Q: What does r²SCAN give for BaSrCaB2O6 (Cm, monoclinic)?
A: The calculated energy gap is 4.64 eV.

Q: What does GGA-PBEsol give for Hf3Ir2Cu (P4/mmm, tetragonal)?
A: The near-Fermi-level density of states (DOS, window half-width ≈ 0.2 eV) is 0.636 states/eV per atom.

Q: What does r²SCAN give for HfTiZrPd (P4mm)?
A: The calculated density is 9.286 g/cm3, the mean nearest-neighbour (NN) spacing is 2.835 Å, the lattice constant a is 3.215 Å, the unit cell dimension c is 7.337 Å and the average Zr-site bond length (14 nearest neighbors) is 3.185 Å.

Q: What does rVV10 give for W4S3Se5 (P3m1)?
A: The frequency of the lowest Γ-point optical mode (negative values denote imaginary frequencies) is 15.00 cm-1.

Task: estimate the r²SCAN result for Zn2Al3GaO8 (R-3m, rhombohedral).
Answer: low-frequency dielectric constant 9.1

Task: estimate the r²SCAN result for Ti2TaW3 (Cmmm, orthorhombic).
Answer: formation enthalpy 0.05 eV per atom

Task: estimate the PET-OMat-S+D3(BJ) (machine-learned potential) result for SbNS2Cl6 (Immm, orthorhombic) (remark: without LO-TO splitting).
Answer: highest Γ-point phonon frequency 1496 cm-1

Task: estimate the r²SCAN result for ZnAlInTiO6 (R3, rhombohedral).
Answer: calculated density 5.571 g/cm3, mean nearest-neighbour (NN) spacing 1.928 Å, lattice constant a 5.157 Å, unit cell dimension c 13.63 Å, mean In–neighbor distance (6 nearest neighbors) 2.179 Å and mean Al–neighbor distance (6 nearest neighbors) 1.929 Å

Task: estimate the MS-B86bl result for VRu2Zn (P4/mmm, tetragonal) (-0.5% uniaxial strain along [110]).
Answer: atomic volume 13.3 Å³/atom

Q: What does GAM give for cesium telluride (Cs2Te) (Fm-3m, cubic)?
A: The atomic volume is 64.3 Å³/atom.

Task: estimate the LDA result for ZrVSe4 (C2/m, monoclinic).
Answer: near-Fermi-level density of states (DOS, window half-width ≈ 0.2 eV) 0.655 states/eV per atom, spin polarization near the Fermi level 79.29 % and maximum atom-resolved spin moment 1.166 Bohr magnetons

Q: What does WC give for Cs2PtF4Cl2 (I4/mmm, tetragonal) (+1% uniaxial strain along [001])?
A: The atomic volume is 21.2 Å³/atom.

Task: estimate the r²SCAN result for magnesium orthovanadate (Mg3V2O8) (Cmce, orthorhombic) (+2.4% uniaxial strain along [001]).
Answer: low-frequency dielectric constant 9.2
Experimentally, unstrained Mg3V2O8 (Cmce) has a static permittivity of 9.59 (polycrystal, microwave measurement at 13.69 GHz).

Q: What does HSE06 give for YCoSi (P4/nmm, tetragonal) (remark: doubtful: it relaxed to a cell whose proportions differ from the given one's by over 8%)?
A: The frequency of the lowest Γ-point optical mode (negative values denote imaginary frequencies) is 137.7 cm-1.

Task: estimate the GAM result for Ta2Cr (P4/nmm, tetragonal) (remark: without LO-TO splitting).
Answer: highest Γ-point phonon frequency 306 cm-1

Q: What does GGA-PBEsol give for Rb2ZrBr6 (Fm-3m, cubic)?
A: The calculated direct band gap is 2.640 eV.